Computed values

## AgNiF4 [Cmmm]
SevenNet-0 (machine-learned potential) results
remark: without LO-TO splitting
highest phonon wavenumber at q = 0 (without LO–TO splitting): 379 cm⁻¹

## CuPt-ordered Ga2PAs [#160]
PBEsol results
remark: without LO-TO splitting
highest phonon wavenumber at q = 0 (without LO–TO splitting): 350 cm⁻¹

## antifluorite Li2S
PBEsol results
remark: without LO-TO splitting
highest phonon wavenumber at q = 0 (without LO–TO splitting): 388 cm⁻¹
observed: highest zone-centre phonon = 373 cm⁻¹ (powder, Raman spectroscopy)

## Al2PdAg [#225], constrained to the LiPdAl2 lattice
revPBE results
remark: without LO-TO splitting
highest phonon wavenumber at q = 0 (without LO–TO splitting): 282 cm⁻¹

## cubic SnMg2
AM05 results
remark: without LO-TO splitting
highest phonon wavenumber at q = 0 (without LO–TO splitting): 235 cm⁻¹
observed: highest zone-centre phonon = 221 cm⁻¹ (antifluorite, ceramic, 300 K, Raman spectroscopy)

## TiSi [Cmmm]
LDA results
remark: without LO-TO splitting
highest phonon wavenumber at q = 0 (without LO–TO splitting): 370 cm⁻¹

## argutite (GeO2)
MACE-MPA-0 (machine-learned potential) results
remark: without LO-TO splitting
highest phonon wavenumber at q = 0 (without LO–TO splitting): 775 cm⁻¹
observed: highest zone-centre phonon = 873 cm⁻¹ (rutile-type, 300 K, micro-Raman spectroscopy)

## TaHfC2 [#123]
PBEsol results
remark: without LO-TO splitting
highest phonon wavenumber at q = 0 (without LO–TO splitting): 638 cm⁻¹

## ZrN [P63/mmc], -0.8% biaxial strain in the (0001) plane
PET-OMAD-S (machine-learned potential) results
remark: without LO-TO splitting
highest phonon wavenumber at q = 0 (without LO–TO splitting): 631 cm⁻¹

## MoS2, sheet, -1.2% biaxial strain in its plane
r2SCAN results
remark: without LO-TO splitting
highest phonon wavenumber at q = 0 (without LO–TO splitting): 475 cm⁻¹

## Y2O2Te [#139]
PBEsol results
remark: without LO-TO splitting
highest phonon wavenumber at q = 0 (without LO–TO splitting): 518 cm⁻¹

## Zn2MgO3 [#119], +2.4% biaxial (001) strain at constant perpendicular cell length
PBEsol results
remark: without LO-TO splitting
highest phonon wavenumber at q = 0 (without LO–TO splitting): 537 cm⁻¹

## GaInS3 [#194]
MACE-MPA-0 (machine-learned potential) results
remark: without LO-TO splitting
highest phonon wavenumber at q = 0 (without LO–TO splitting): 331 cm⁻¹

## Y2O3 [P6/mmm], started as P321
PBEsol results
remark: without LO-TO splitting
highest phonon wavenumber at q = 0 (without LO–TO splitting): 645 cm⁻¹
observed: Y2O3 (Ia-3): highest zone-centre phonon = 592 cm⁻¹ (powder, Raman)

## Sc2BiAlO6 [R3]
SevenNet-0 (machine-learned potential) results
remark: without LO-TO splitting
highest phonon wavenumber at q = 0 (without LO–TO splitting): 664 cm⁻¹

## Pb2ZnMg2 [#13]
PET-OMAD-S (machine-learned potential) results
remark: doubtful: it relaxed to a cell whose proportions differ from the given one's by over 8%; without LO-TO splitting
highest phonon wavenumber at q = 0 (without LO–TO splitting): 213 cm⁻¹

## Al2CoIr [#123]
PBE results
remark: without LO-TO splitting
highest phonon wavenumber at q = 0 (without LO–TO splitting): 433 cm⁻¹

## BaNbO3 [P63/mmc]
SevenNet-l3i5 (machine-learned potential) results
remark: without LO-TO splitting
highest phonon wavenumber at q = 0 (without LO–TO splitting): 638 cm⁻¹

## SnGaSrH [#156]
MACE-MPA-0 (machine-learned potential) results
remark: without LO-TO splitting
highest phonon wavenumber at q = 0 (without LO–TO splitting): 1130 cm⁻¹

## hexagonal diamond Si, -1% (10-10) biaxial strain
PBEsol results
remark: without LO-TO splitting
highest phonon wavenumber at q = 0 (without LO–TO splitting): 513 cm⁻¹
observed: unstrained Si (4-layer polytype, P63/mmc): highest zone-centre phonon = 516 cm⁻¹ (powder, Raman at room temperature)

## rhombohedral GeTe, +3% (0001) biaxial strain
MACE-MPA-0 (machine-learned potential) results
remark: without LO-TO splitting
highest phonon wavenumber at q = 0 (without LO–TO splitting): 125 cm⁻¹
observed: unstrained GeTe (rhombohedral, R3m): highest zone-centre phonon = 122 cm⁻¹ (A1 mode, Raman)

## CaCNP [#160]
PBEsol results
remark: without LO-TO splitting
highest phonon wavenumber at q = 0 (without LO–TO splitting): 1806 cm⁻¹

## Y2BiTaO7 [Imma]
MACE-MPA-0 (machine-learned potential) results
remark: without LO-TO splitting
highest phonon wavenumber at q = 0 (without LO–TO splitting): 955 cm⁻¹

## V3HfO8 [#71]
SevenNet-l3i5 (machine-learned potential) results
remark: without LO-TO splitting
highest phonon wavenumber at q = 0 (without LO–TO splitting): 802 cm⁻¹

## BN, sheet, +1% biaxial strain in its plane
rev-vdW-DF2 results
remark: without LO-TO splitting
highest phonon wavenumber at q = 0 (without LO–TO splitting): 1289 cm⁻¹

## GeNbCSn [#25]
MACE-MPA-0 (machine-learned potential) results
remark: doubtful: it relaxed to a cell whose proportions differ from the given one's by over 8%; without LO-TO splitting
highest phonon wavenumber at q = 0 (without LO–TO splitting): 437 cm⁻¹

## TaSi2C3 [#156]
PET-MAD-S 1.6 (machine-learned potential) results
remark: without LO-TO splitting
highest phonon wavenumber at q = 0 (without LO–TO splitting): 841 cm⁻¹

## Ge5Si3 [#156]
GFN1-xTB (tight binding) results
remark: without LO-TO splitting
highest phonon wavenumber at q = 0 (without LO–TO splitting): 430 cm⁻¹

## Re [#194], +3% [0001] uniaxial strain, lateral dimensions fixed
PBEsol results
remark: without LO-TO splitting
highest phonon wavenumber at q = 0 (without LO–TO splitting): 155 cm⁻¹

## Al2AsSb [#160], +2.4% biaxial (10-10) strain at constant perpendicular cell length
revPBE+D3(BJ) results
remark: without LO-TO splitting
highest phonon wavenumber at q = 0 (without LO–TO splitting): 353 cm⁻¹

## NbW2CN2 [#6]
MACE-MPA-0 (machine-learned potential) results
remark: without LO-TO splitting
highest phonon wavenumber at q = 0 (without LO–TO splitting): 616 cm⁻¹

## Cu2O [#224]
PBE+D4 results
remark: without LO-TO splitting
highest phonon wavenumber at q = 0 (without LO–TO splitting): 641 cm⁻¹
observed: highest zone-centre phonon = 605 cm⁻¹ (cuprite, single crystal, infrared reflectance with Kramers-Kronig transformation)